Simulation summary

[OFR2] AlYZn2 (Fm-3m): theoretical band-gap energy = 0.0 eV
[r2SCAN+rVV10] WSn2Se6 (P-6m2, no. 187): density of electronic states g(E) within roughly 0.2 eV on either side of the Fermi level = 0.179 states/eV per atom
[PET-MAD-S 1.6 (machine-learned potential)] Mo, -2.4% [001] uniaxial strain: average volume per atom = 16 Å3/atom; vs expt.: unstrained Mo (Im-3m): volume = 15.58 Å³/atom (diffraction)
[PET-OMat-S+D3(BJ) (machine-learned potential)] C18H12N4 (P-1, no. 2), (001) in-plane biaxial strain of +3%: average volume per atom = 11 Å3/atom; vs expt.: unstrained C18H12N4 (P-1): volume = 11.19 Å³/atom (295 K, diffraction)
[MACE-MPA-0+D3(BJ) (machine-learned potential)] Ga2Al2BAs5 (P1, no. 1), P1-type order, 53% pairs of dissimilar atoms: E_f = -0.2 eV per atom
[r2SCAN] V4GaSi (P4/mmm): average volume per atom = 13 Å3/atom
[mBJ] MgBe2Zn2S5 (R3m, no. 160), (10-10) in-plane biaxial strain of -2%: theoretical band-gap energy = 4.0 eV
[PBEsol] Cu3AsS4 (P-43m), -2% biaxial strain in the (111) plane: average volume per atom = 17 Å3/atom; vs expt.: unstrained Cu3AsS4 (Pmn21): volume = 18.46 Å³/atom (diffraction)